Computed values

1. Mg2LaTe3F in P-6m2: r²SCAN computed smallest direct gap 1.858 eV
2. ordered W0.5Mo0.5S2 in P-6m2: PBE0@PBE computed smallest direct gap 2.926 eV; vs expt.: W0.5Mo0.5S2 (alloy, P63/mmc): smallest direct gap 1.85 eV (photoluminescence)
3. cadmium bromide, 2D sheet, on the lattice of HgBr2: LDA computed smallest direct gap 3.017 eV
4. alpha-cristobalite silica, +1% uniaxial strain along [110]: PBE0@PBE computed smallest direct gap 8.004 eV; vs expt.: unstrained SiO2 (P42/mnm): optical gap 8.75 eV (single crystal, 290 K, optical absorption threshold)
5. magnesium sulfate in Cmcm, -1% biaxial strain in the (001) plane: r²SCAN computed smallest direct gap 6.803 eV
6. post-perovskite gallium oxide: HSE06@PBE computed smallest direct gap 3.094 eV; vs expt.: Ga2O3 (β, C2/m): smallest direct gap 4.9 eV (ARPES)
7. CuBiSeCl2 in Cmcm, +2.4% biaxial strain in the (001) plane: HSEsol computed smallest direct gap 1.633 eV; vs expt.: unstrained CuBiSeCl2 (Pnma): band gap 1.33 eV (powder, 300 K, diffuse reflectance)
8. Y2TaNbO8 in C2: B3LYP computed smallest direct gap 5.800 eV
9. ordered Sn0.1Ge0.6Si0.3 in Cm: HSE06@PBE computed smallest direct gap 1.019 eV
10. ordered LiI0.75Cl0.25 in Pm-3m: HSE06 computed smallest direct gap 5.394 eV
11. tin selenide, 2D sheet: PBE computed smallest direct gap 1.017 eV
12. AlBNP in P-6m2, +1% uniaxial strain along [11-20]: r2SCAN+D3(BJ) computed smallest direct gap 0.627 eV
13. ordered In0.5Al0.5N in Cm: AM05 computed smallest direct gap 1.196 eV; vs expt.: In0.5Al0.5N (alloy, wurtzite, P63mc): optical gap 2.56 eV (film, sputtered on sapphire, degenerate n-type 10^20-10^21 cm-3, Burstein-Moss shifted)
14. cadmium chloride in R-3m: HSEsol computed smallest direct gap 4.870 eV; vs expt.: band gap 6.4 eV (single crystal, near-normal-incidence reflectance)
15. ordered In0.25Sc0.75N in Pmm2: PBE computed smallest direct gap 1.399 eV
16. Al5P3As2 in I-4m2, -2.25% biaxial strain in the (110) plane: HSEsol computed smallest direct gap 2.015 eV